Calculations on CdMnSe2 [P3m1, no. 156] (in the CdZnSe2 lattice) with rSCAN yield a largest spin moment on one atom of 4.398 μB. With WC, we obtain for Fe3GaB [Pm-3m, no. 221] (FM state) a density of states within about 0.4 eV of the Fermi level of 0.880 states/eV per atom, a spin polarisation near the Fermi level of -50.28 % and a largest spin moment on one atom of 1.420 μB. Calculations on HfTi2TaN4 [P2/m] with PET-OMat-S (machine-learned potential) yield a shear modulus (Hill average) of 135.4 GPa, a Young's modulus (Hill average) of 347.8 GPa, a Poisson's ratio (Hill average) of 0.285, a longitudinal speed of sound in a polycrystal of 6.657 km/s, a transverse speed of sound in a polycrystal of 3.652 km/s and an elastic Debye temperature of 554.4 K. With r²SCAN+rVV10, we obtain for In2Al4N3Sb3 [P3m1, no. 156] (at 2 GPa) a density of states within about 0.4 eV of the Fermi level of 0.251 states/eV per atom. With WC, we obtain for Pb2SnTiO6 [R3m] a hole mass (harmonic mean over directions) of 0.673 m_e. With r²SCAN, we obtain for CuSbS2 [R3m, no. 160] a formation energy of -0.05 eV per atom. In the lab, CuSbS2 (Pnma) shows a formation enthalpy of -126.9 kJ/mol (powder, 298 K, EMF with a Cu+ solid electrolyte). With GGA-PBE, we obtain for Sr2ZrTiO6 [Fm-3m] a formation energy of -3.19 eV per atom. With PBE+U, we obtain for CsPdCrF6 [Imma, no. 74] a net magnetic moment of 0.11 μB per atom.